Calculated properties

rhombohedral Al3O6Sc in R3, rhombohedral | DFT (PBEsol) | softest optical mode frequency at q = 0 (negative if unstable) 240.2 1/cm
rhombohedral CdPbSSe in R3m, rhombohedral, -2% biaxial strain in the (10-10) plane | DFT (PBEsol) | length of lattice vector c 19.51 Å | density 7.632 g/cm^3 | avg. NN distance r_NN 2.779 Å | minimum first-shell coordination distance d_min of S 2.698 Å | longest S–neighbour distance in the first coordination sphere 2.950 Å | lattice strain perpendicular to the (10-10) planes 2.178 %
monoclinic AlAs5Ga7P3 in Cm, monoclinic, +3% uniaxial strain along [001] | PET-OMAD-S (machine-learned potential) | volume 22 A^3/atom
orthorhombic Ba4CoPd4Si5 in Cmcm, orthorhombic | DFT (PBE) | volume 23 A^3/atom
trigonal Cu2InO4Sc in P-3m1, trigonal, -3% biaxial strain in the (0001) plane | DFT (PBE) | average in-plane stress (tensile positive) -6.500 GPa
KLiTa2O6 in Pmm2, +1.6% uniaxial strain along [010], other dimensions held | DFT (PBE) | total energy per atom referenced to zero strain 3.316 meV atom⁻¹ | tension-positive uniaxial stress 5.408 GPa
trigonal S2Se2TaW in P3m1, trigonal | PBE+D3(BJ) | volume 19 A^3/atom
hexagonal FeI2P2Ta in P-6m2, hexagonal, -0.8% biaxial strain in the (0001) plane | PBE+D3(BJ) | total magnetic moment per atom 0.2 μ_B/atom
orthorhombic CoFeMnNi in Pmm2, orthorhombic, +1.6% uniaxial strain along [100] | MACE-MPA-0 (machine-learned potential) | volume 12 A^3/atom
monoclinic Pb2Sc2Te5 in Cm, monoclinic | DFT (PBEsol) | calculated direct gap E_g,dir 0.956 eV
monoclinic GaIn7Se4Te4 in Pm, monoclinic, -1% uniaxial strain along [100] | rev-vdW-DF2 | total energy per atom referenced to zero strain 0.479 meV atom⁻¹ | tension-positive uniaxial stress -0.460 GPa
tetragonal Ba2O6SnZr in P4/mmm, tetragonal, +3% uniaxial strain along [001] | DFT (PBEsol) | softest optical mode frequency at q = 0 (negative if unstable) 80.62 1/cm | orientationally averaged electronic relative permittivity ε_r,∞ 4.814 | isotropically averaged refractive index n(λ → ∞) 2.194 | double refraction (n_e − n_o) 0.008
Ni3Cu5 in Cm, +2.25% biaxial strain in the (001) plane | EAM (force field) | total energy per atom referenced to zero strain 6.410 meV atom⁻¹ | average in-plane stress (tensile positive) 3.656 GPa
tetragonal PbS6SrTi2 in P4/mmm, tetragonal | rSCAN | D(E) averaged from about 0.2 eV below to about 0.2 eV above E_F 0.221 states/eV per atom
tetragonal ordered Hg0.5Zn0.5Te in P-4m2, tetragonal | DFT (PBEsol) | volume 31 A^3/atom
B2 AuCd in Pm-3m | PET-OMat-S (machine-learned potential) | Voigt–Reuss–Hill shear modulus 11.10 GPa | Hill Young's modulus E_H 31.95 GPa | c11 88.17 GPa | c12 86.44 GPa | c44 32.98 GPa | VRH Poisson's ratio 0.439 [experiment: C11 = 90.3 GPa (bcc, single crystal, ordered), C12 = 82.9 GPa (bcc, ordered, single crystal), C44 = 43.9 GPa (bcc, ordered, single crystal)]
rhombohedral Al2N5Sc2Y in R-3m, rhombohedral | DFT (PBE) | average electron effective mass 0.31 m_e
orthorhombic Co2Si, spins ferromagnetic | DFT (PBEsol) | D(E) averaged from about 0.4 eV below to about 0.4 eV above E_F 1.013 states/eV per atom | spin polarisation near the Fermi level -7.09 % | largest on-site spin moment 0.332 μB
rhombohedral Ge in R-3, rhombohedral, at 8 GPa | Tersoff (force field) | volume 19 A^3/atom [experiment: Ge (Fd-3m) at ambient pressure: volume = 22.64 Å³/atom (298 K, diffraction)]
rhombohedral Co3IrSi4 in R3, rhombohedral | revPBE | volume 12 A^3/atom
cubic O2PbSnSr6 in Fm-3m, cubic | DFT (PBE) | heat of formation -1.5 eV/atom
monoclinic Ge2O6Sn in C2, monoclinic | HSE06@PBE | calculated bandgap 4.5 eV
tetragonal O5V2 in I4/mmm, tetragonal | DFT-LDA | D(E) averaged from about 0.2 eV below to about 0.2 eV above E_F 0.295 states/eV per atom
B2NP in P-6m2, at 4 GPa | GFN1-xTB (tight binding) (remark: doubtful: it relaxed to a cell whose proportions differ from the given one's by over 8%) | directional harmonic mean hole mass ⟨1/m_h*⟩⁻¹ 0.206 m_e
cubic O3SnSr | DFT (PBE) | Voigt–Reuss–Hill shear modulus 89.27 GPa | Hill Young's modulus E_H 222.0 GPa | c11 279.1 GPa | c12 76.66 GPa | c44 82.07 GPa
WMo2S6 in P3m1, +2% uniaxial strain along [11-20], other dimensions held | PBE+D3(BJ) | avg. NN distance r_NN 2.400 Å | minimum first-shell coordination distance d_min of W 2.404 Å | longest W–neighbour distance in the first coordination sphere 2.418 Å
cubic BiLi3, -2.25% uniaxial strain along [111], other dimensions held | PBE+D3(BJ) (remark: without LO-TO splitting) | highest-frequency Γ mode without LO–TO splitting 400 1/cm
monoclinic Co2IrRh in Cm, monoclinic | WC | D(E) averaged from about 0.2 eV below to about 0.2 eV above E_F 1.436 states/eV per atom | avg. Fermi velocity v_F 3.081 10⁵ m/s | spin polarisation near the Fermi level -4.13 % | largest on-site spin moment 1.171 μB
rhombohedral ordered MgS0.5Se0.5 in R3m, rhombohedral | DFT-LDA | calculated direct gap E_g,dir 2.634 eV
orthorhombic MgSeTeZn in Pmm2, orthorhombic | WC | directional harmonic mean hole mass ⟨1/m_h*⟩⁻¹ 0.314 m_e
cubic CaMoO3 | DFT (PBE) (remark: without LO-TO splitting) | highest-frequency Γ mode without LO–TO splitting 651 1/cm
trigonal ordered In0.5Al0.5N in P3m1, trigonal, +1.6% biaxial strain in the (0001) plane, other dimensions held | CHGNet 0.3.0+D3(BJ) (machine-learned potential) (remark: without LO-TO splitting) | highest-frequency Γ mode without LO–TO splitting 661 1/cm